r2SCAN gives GaAl2Te3 in C2/m a heat of formation of -0.47 eV per atom.

r2SCAN gives L12 titanium trialuminide in Pm-3m a heat of formation of -0.41 eV per atom. In experiments on TiAl3 (I4/mmm), the formation enthalpy is -35 kcal/mol (298 K).

r2SCAN+rVV10 predicts that orthorhombic RhTbSb in Pnma has a heat of formation of -1.14 eV per atom.

r2SCAN gives monoclinic Cu3RbS2 in C2/m a heat of formation of -0.57 eV per atom.

HSEsol gives Li24RuNb7O28 in P1 a heat of formation of -2.33 eV per atom.

r2SCAN+rVV10 predicts that tetragonal AgErTe2 in P-421m has a heat of formation of -1.06 eV per atom.

r2SCAN predicts that tetragonal Y4AsSe3 in I4/mmm has a heat of formation of -2.00 eV per atom.

r2SCAN gives tetragonal RuSrB in P4/nmm a heat of formation of -0.34 eV per atom.

r2SCAN gives orthorhombic lithium cadmium vanadate in Cmcm a heat of formation of -2.24 eV per atom.

r2SCAN predicts that tetragonal CuTaGe2 in P4/nmm has a heat of formation of -0.16 eV per atom.

r2SCAN predicts that monoclinic Mo8Hf24C32O in Cm (spin polarisation off) has a heat of formation of -0.80 eV per atom.

r2SCAN gives ErFe3Ge2 in P63/mmc a heat of formation of -0.37 eV per atom.

r2SCAN+U gives Pb5Zr2Ti3O15 in Pmm2 a heat of formation of -2.64 eV per atom.

r2SCAN+rVV10 gives Li2C2 in Immm a heat of formation of -0.07 eV per atom. In the lab, Li2C2 (Immm) shows a formation enthalpy of -59.4 kJ/mol (298.15 K, evaluated thermochemical table).

r2SCAN predicts that RuRh7 in Fm-3m has a heat of formation of 0.02 eV per atom.

r2SCAN+rVV10 predicts that LaIn15Sb16 in Cm has a heat of formation of -0.22 eV per atom.

r2SCAN predicts that YRh3As in I4mm has a heat of formation of -0.78 eV per atom.

r2SCAN+rVV10 predicts that Zn3Te2Se in Cc has a heat of formation of -0.62 eV per atom.

r2SCAN predicts that RuNbO4 in C2/m (no spin) has a heat of formation of -2.03 eV per atom.

r2SCAN predicts that monoclinic SnPd2Ca2 in C2/c has a heat of formation of -0.82 eV per atom.

r2SCAN gives KBa2Al2F11 in I4/mmm a heat of formation of -3.96 eV per atom.

r2SCAN+rVV10 gives orthorhombic Al2CuIr in Cmme a heat of formation of -0.70 eV per atom.

HSE06 predicts that rhombohedral GaBiO3 in R3c has a heat of formation of -1.48 eV per atom.

r2SCAN predicts that ScZr6N8 in Fm-3m has a heat of formation of -1.90 eV per atom.

r2SCAN predicts that tetragonal Pt4Ti3Sb4 in I-42m has a heat of formation of -0.88 eV per atom.

HSE06 gives rhombohedral Ta3Al5La2Sr6O24 in R-3m a heat of formation of -3.23 eV per atom.

r2SCAN gives L12 Co3Ta in Pm-3m (spin polarisation off) a heat of formation of -0.05 eV per atom.

r2SCANh predicts that triclinic Zn8CdHg7S16 in P1 has a heat of formation of -0.63 eV per atom.

r2SCAN gives monoclinic Ga2TeSe2 in Cc a heat of formation of -0.58 eV per atom.

r2SCAN+rVV10 gives tetragonal Li2KSbS4 in I-42m a heat of formation of -1.03 eV per atom.

r2SCAN+rVV10 predicts that rhombohedral Cd3PdRb in R-3m has a heat of formation of -0.17 eV per atom.

r2SCAN+U gives columbite-type nickel niobate a heat of formation of -2.65 eV per atom.